DFT results

cubic Rb2KCrF6 / DFT-PBEsol / volume: 17.0 Å³/atom; vs measured: volume 17.14 Å³/atom (diffraction)
LaOs3Si2 in P6/mmm, +1% uniaxial strain along [11-20] / DFT-PBEsol / lattice constant c: 3.739 Å / density: 12.72 g/cm³ / mean distance to the nearest neighbour: 2.582 Å / shortest distance from La to its first shell of neighbours: 3.184 Å / longest distance from La to its first shell of neighbours: 3.739 Å / mean transverse strain: -0.362 %